According to optB86b-vdW, RhRu<sub>3</sub> (space group Pm-3m) (remark: doubtful) has a ΔH<sub>mix</sub> from the Fm-3m end members Rh and Ru of -10.01 meV/atom.
At the DFT-LDA level, Mg<sub>2</sub>BaSb<sub>2</sub> (space group P-3m1) shows a heat of formation of -0.81 eV atom⁻¹.
Experimentally, BN (phase not stated) has a Young's modulus of 85.5 GPa (ceramic, 298 K, parallel to grain). Experimentally, BN (zincblende, F-43m) has a shear modulus of 399 GPa (single crystal, Brillouin scattering). At the DFT (PBEsol) level, w-BN (space group P63mc) shows a directionally averaged hole effective mass (harmonic mean) of 0.692 m₀, a VRH shear modulus G of 389.4 GPa, a VRH-averaged elastic modulus E of 875.0 GPa, an elastic stiffness coefficient c<sub>11</sub> of 952.6 GPa, an elastic stiffness coefficient c<sub>12</sub> of 140.8 GPa and an elastic stiffness coefficient c<sub>13</sub> of 62.35 GPa.
At the PET-OMat-S (machine-learned potential) level, NiRuSi<sub>2</sub> (space group P4/mmm) shows an average volume per atom of 12.0 A^3/atom.
According to DFT (PBEsol), rhombohedral tetraaluminium tricarbide (+1% biaxial (0001) strain at constant perpendicular cell length) has a strain energy per atom of 2.970 meV/atom and a ⟨σ<sub>∥</sub>⟩ (tension positive) of 4.285 GPa.
According to DFT (PBE), TaZrSi (space group Ima2) has a heat of formation of -0.64 eV atom⁻¹.
At the DFT-LDA level, beta-strontium carbodiimide ((0001) plane strained biaxially by +0.8%) shows a m<sub>e</sub>* of 0.55 m₀.
According to DFT (PBEsol), D022 tantalum trialuminide ((110) plane strained biaxially by -2.4%) has a (110) out-of-plane strain of 0.807 %.
According to WC, half-Heusler NiScSb (+2.4% [001] uniaxial strain) has a strain energy per atom of 5.517 meV/atom and a stress along the uniaxial loading direction (positive for tension) of 4.202 GPa.
As measured, RbCl (phase not stated) has a bulk modulus of 16.3 GPa (adiabatic). At the DFT (PBEsol) level, RbCl (rubidium chloride) (space group R-3m) shows a bulk elastic modulus of 20 GPa.
According to DFT (PBEsol), delafossite ScCuO2 (space group R-3m) has a m<sub>e</sub>* of 0.66 m₀.
According to DFT (PBEsol), ilmenite CdSnO3 (space group R-3) has a VRH shear modulus G of 45.38 GPa, a VRH-averaged elastic modulus E of 123.2 GPa, an elastic stiffness coefficient c<sub>11</sub> of 259.6 GPa, an elastic stiffness coefficient c<sub>12</sub> of 138.1 GPa and an elastic stiffness coefficient c<sub>13</sub> of 95.18 GPa.